Computed values

[SevenNet-0 (machine-learned potential)] W3Rh (Pm-3n): bulk modulus = 342 GPa
[rSCAN] Na2AuAs (Cmcm) (remark: doubtful: it includes the strain energy of another functional's geometry): formation energy = -0.58 eV per atom
[rVV10] RuNO2F6 (Cmmm), at 6 GPa (remark: without LO-TO splitting): highest zone-center phonon frequency = 2328 cm⁻¹
[r2SCAN] Pt7Mg (Fm-3m): density = 18.97 g/cm³, mean distance to the nearest neighbour = 2.781 Å, lattice constant a = 7.866 Å, mean distance from the Mg site to its 12 nearest neighbours = 2.781 Å [lab value: a = 7.824 Å (cubic)]
[r2SCAN] Mo2C (R-3m): volume = 12.4 Å³ per atom
[SOGGA] TaTiAu8 (Cmmm): volume = 16.6 Å³ per atom
[r2SCAN+D3(BJ)] NaTaO2 (P63/mmc) (remark: without LO-TO splitting): highest zone-center phonon frequency = 684 cm⁻¹
[PET-OMat-S (machine-learned potential)] AuCrSe2 (R3m): formation energy = -0.25 eV per atom
[PBEsol] BaB2HfO6 (R-3): volume = 12.9 Å³ per atom [lab value: BaB2HfO6 (R3c): volume = 13.00 Å³/atom (295 K, diffraction)]
[PET-OMAD-S (machine-learned potential)] Ti2PdAgAl2 (P-6m2): shear modulus (Hill average) = 49.78 GPa, Young's modulus (Hill average) = 132.3 GPa, elastic constant C11 = 230.0 GPa, elastic constant C12 = 101.7 GPa, elastic constant C13 = 80.92 GPa, elastic constant C33 = 185.7 GPa
[PBEsol] Zn4Al (C2/m): lattice constant a = 8.363 Å, lattice constant b = 3.847 Å, lattice constant c = 5.998 Å, density = 6.506 g/cm³, mean distance to the nearest neighbour = 2.609 Å, β of the conventional cell = 130.3 °
[r2SCAN] Zr3C (R-3c): density of states within about 0.2 eV of the Fermi level = 0.821 states/eV per atom
[r2SCAN] Sc2O (P6_3mc): density of states within about 0.2 eV of the Fermi level = 0.875 states/eV per atom
[r2SCAN] KTl2InBr4 (P2/m), -2.4% biaxial strain in the (100) plane, other dimensions held: computed band gap = 1.89 eV
[LDA] CoAgTe4 (P2/m), at 0.5 GPa: volume = 23.8 Å³ per atom
[HISS+SOC] MoCo2 (Cmcm), at 10 GPa: volume = 11.4 Å³ per atom